OFR2 predicts that A15 triniobium tin (space group Pm3̄n) has a mean atomic volume of 18.3 Å3/atom. In experiments on it, the volume is 18.42 Å³/atom (diffraction).
HSE06 gives Ta4Co3Ni (space group Amm2) a mean atomic volume of 14.0 Å3/atom.